fluorite-type SrCl2 (Fm-3m), -2.4% biaxial strain in the (111) plane
functional: DFT-r2SCAN
mean atomic volume: 28 Å³/atom
measured: unstrained SrCl2 (Fm-3m): volume 28.23 Å³/atom (diffraction)